Sc2Sb4Se6Te3 in P1, point defect Vac_{Se}^0 (site 5 of 6), 30 atoms per supercell
functional: r2SCAN
calculated energy gap between occupied and unoccupied states: 0.112 eV

Pd4TeSe7 in P3m1
functional: PBEsol
formation energy from the elements: -0.34 eV atom⁻¹

C11b tungsten silicide, (001) surface, 15.7 Å slab
functional: AM05
vacuum work function: 4.47 eV
experiment: WSi2 (I4/mmm): work function = 4.62 eV

HfSnO4 in Cmmm
functional: LAK
remark: doubtful: it includes the strain energy of another functional's geometry
formation energy from the elements: -2.98 eV atom⁻¹

Hf2V2GeSi in P4mm, neutral Hf vacancy (13-fold site), 24-atom cell
functional: r2SCAN+SOC
average DOS within approximately ±0.4 eV of the Fermi level: 0.577 states/eV per atom

WTiSe2Te2 in P-6m2, neutral W-on-Ti antisite, 24-atom cell, from the pure elements
functional: rev-vdW-DF2
defect formation enthalpy ΔHf: 1.86 eV

WTiNaO4 in P3m1, two-dimensional crystal, 2-layer
functional: r2SCAN+D3(BJ)
average DOS within approximately ±0.2 eV of the Fermi level: 0.394 states/eV per atom
near-EF spin polarization: 42.72 %
maximum local spin moment: 0.408 μB

NbTaSe8 in P422
functional: SevenNet-l3i5 (machine-learned potential)
formation energy from the elements: -0.51 eV atom⁻¹

Sb2SeSTe in P2/m
functional: PBE+D3(BJ)
incompressibility: 38 GPa

TaSTe in I-4m2, neutral Ta vacancy, 24-atom cell
functional: r2SCAN+SOC
average DOS within approximately ±0.4 eV of the Fermi level: 0.465 states/eV per atom

InGaS2 in P-3m1, neutral Ga-on-In antisite, under +0.75% of biaxial strain in the (0001) plane, 32-atom cell, from the pure elements
functional: LDA
remark: doubtful: it includes the strain energy of another functional's geometry
defect formation enthalpy ΔHf: -0.25 eV

Al4NiPt2Ru in Pmmm
functional: PET-OMat-S (machine-learned potential)
mean atomic volume: 13.7 Å^3/atom

scheelite-type yttrium vanadate, (001) surface, 8.5 Å slab
functional: PBE
γ_surf: 0.62 J m-2

RuTiPb2O6 in I4/m, point defect F_{O} (site 1 of 2), 8.33% F doping
functional: r2SCAN
remark: doubtful
average DOS within approximately ±0.4 eV of the Fermi level: 0.175 states/eV per atom
near-EF spin polarization: -87.63 %
net μ_spin per cell: 3 μB
maximum local spin moment: 0.940 μB

TaNb2Co3 in P4/mmm, V substituting for Nb, 1 in 8
functional: r2SCAN
lattice constant a: 3.064 Å
cell parameter along the c axis: 9.194 Å
⟨d⟩ from the doped site to its 8 NNs: 2.625 Å
relative change in mean atomic volume: -1.327 %

Tl3VSe4 in I-43m
functional: mBJ
calculated largest eigenvalue gap in the neighborhood of the Fermi level: 1.630 eV
calculated energy gap between occupied and unoccupied states: 1.630 eV

Al2GaScO6 in Cm, point defect Vac_{Al}^0 (site 1 of 2), 30 atoms per supercell
functional: PBEsol
average nearest-neighbor outward relaxation at the defect site: 0.223 Å
maximum host-atom displacement Δr_max: 0.589 Å

1T-HfS2 in P-3m1, sheet, 5 layers
functional: PET-OMAD-S+D3(BJ) (machine-learned potential)
cleaving energy: 0.70 J m-2

PdSr2O3 in Immm
functional: PBEsol
mean atomic volume: 14.8 Å^3/atom
experiment: volume = 15.05 Å³/atom (diffraction)

AlGaSb2 in Cm, (010) surface, 6.6 Å slab
functional: PBE
γ_surf: 0.52 J m-2

Sn8Se7S in Cm
functional: HSE06
remark: doubtful: it includes the strain energy of another functional's geometry
mixing energy relative to SnS and SnSe in the Pnma structure: 0.892 meV per atom

RuFe in P4/mmm, (110) surface, 5.4 Å slab
functional: LDA
remark: doubtful: it includes the strain energy of another functional's geometry
γ_surf: 3.72 J m-2

AlIn4P3Sb2 in R3m, (010) surface, 8.6 Å slab
functional: r2SCAN+D4
remark: doubtful: it includes the strain energy of another functional's geometry
γ_surf: 0.64 J m-2

CaF2 in Fm-3m, neutral F vacancy, 24-atom cell, Ca-rich
functional: LDA
remark: doubtful: it includes the strain energy of another functional's geometry
defect formation enthalpy ΔHf: 0.80 eV